Simulation summary

- W2MoN3 (space group P1): PET-OMat-S (machine-learned potential) average volume per atom 10 Å³ per atom
- CaF2-type NiSi2: DFT (LDA) average volume per atom 13 Å³ per atom [measured: volume = 13.17 Å³/atom (diffraction)]
- NiPd (space group P-3m1): DFT-PBE average volume per atom 13 Å³ per atom
- FeAs2 (space group Pnnm): PET-OMat-S+D3(BJ) (machine-learned potential) average volume per atom 15 Å³ per atom [measured: volume = 15.23 Å³/atom (diffraction)]
- TaTe4 (space group P4/mcc): DFT-PBE average volume per atom 30 Å³ per atom [measured: TaTe4 (P4cc): volume = 28.89 Å³/atom (diffraction)]
- SrCu2O2 (space group I41/amd): SevenNet-0 (machine-learned potential) average volume per atom 15 Å³ per atom
- Ge2SiN4 (space group P21/m): DFT-PBEsol average volume per atom 12 Å³ per atom
- PdNiSi2 (space group P21): DFT-PBEsol average volume per atom 13 Å³ per atom
- MnFeGaAs (space group P21): SevenNet-0 (machine-learned potential) average volume per atom 13 Å³ per atom
- CuPt-ordered In0.5Ga0.5As (space group R3m): PET-OMat-S (machine-learned potential) average volume per atom 27 Å³ per atom
- YZnSiN3 (space group Cc): revPBE average volume per atom 13 Å³ per atom
- TaSn3Se8 (space group C2/m): r²SCAN+D3(BJ) average volume per atom 26 Å³ per atom
- BaHfZn2 (space group P4/mmm): DFT-PBE average volume per atom 24 Å³ per atom
- 4H-SiC (space group P63mc): DFT-r2SCAN average volume per atom 10 Å³ per atom [measured: SiC (51-layer polytype, R3m): volume = 10.34 Å³/atom (diffraction)]
- YCoO3 (space group R-3c): DFT-PBEsol average volume per atom 10 Å³ per atom
- rock-salt ThN (space group Fm-3m): r²SCAN+SOC average volume per atom 17 Å³ per atom [measured: volume = 17.07 Å³/atom (diffraction)]
- ordered Mo2.5W0.5Re (space group P-4m2): SevenNet-0 (machine-learned potential) average volume per atom 16 Å³ per atom
- Mn3TiNb2P6 (space group P-31m): SevenNet-0 (machine-learned potential) average volume per atom 15 Å³ per atom
- FeCo5 (space group Cm): SevenNet-0 (machine-learned potential) average volume per atom 11 Å³ per atom
- AlBN2 (space group Imm2): PBE+D3(BJ) average volume per atom 10 Å³ per atom
- KFe2S3 (space group Cmcm): PET-OMat-S (machine-learned potential) average volume per atom 22 Å³ per atom [measured: volume = 22.56 Å³/atom (diffraction)]
- NaBi4O6I (space group P6/mmm): SevenNet-0 (machine-learned potential) average volume per atom 26 Å³ per atom
- ordered Hg0.5Zn0.5S (space group P3m1): PET-OMat-S+D3(BJ) (machine-learned potential) average volume per atom 23 Å³ per atom
- In2Al2P3As (space group Pmm2): DFT (LDA) average volume per atom 23 Å³ per atom